crystal & symmetry & system & theory & remark & result & lab value \\
\hline
MnTiCl6 & - & sheet, both in-plane lattice constants changed by -2.4% & PBE+D2 & - & largest spin moment on one atom 4.159 μB & - \\
MgSiAs2O8 & Amm2 & +1% uniaxial strain along [010] & PET-MAD-S 1.6 (machine-learned potential) & - & volume 11.2 Å³ per atom & - \\
zinc-blende CdS & F-43m & at 3 GPa & revPBE & - & calculated band gap 1.28 eV & CdS (cubic, F-43m) at ambient pressure: band gap 2.5 eV (298 K) \\
MgZn7S6Se2 & P3m1 & +3% biaxial strain in the (0001) plane & DFT-PBEsol & - & electron effective mass 0.15 electron masses & - \\
WMoS2Se2 & P3m1, No. 156 & under biaxial strain of -2% in the (0001) plane & PET-OMat-S+D3(BJ) (machine-learned potential) & without LO-TO splitting & highest zone-center phonon 447 cm⁻¹ & - \\
wurtzite InAs & - & - & TPSS & - & volume 29.2 Å³ per atom & InAs (F-43m): volume 27.79 Å³/atom (diffraction) \\
HfRe2 & P63/mmc & +1.5% biaxial strain in the (0001) plane & SevenNet-l3i5 (machine-learned potential) & - & lowest optical phonon at the zone centre (negative if imaginary) 58.21 cm⁻¹ & - \\
RbAsF6 & R-3, No. 148 & -1.6% axial strain in the [0001] direction & MACE-MPA-0 (machine-learned potential) & - & volume 18.0 Å³ per atom & - \\